Calculated properties

NaAg2Al3O6 in C2/m
functional: r2SCAN+D4
average volume per atom: 10.1 Å^3/atom

Nb2VCN2 in I4/mmm
functional: r²SCAN
average volume per atom: 10.4 Å^3/atom

VWSi4 in Cmmm
functional: GGA-PBEsol
average volume per atom: 13.0 Å^3/atom

3R-molybdenum disulfide in R3m
functional: LDA
average volume per atom: 16.8 Å^3/atom
measured: volume 17.73 Å³/atom (diffraction)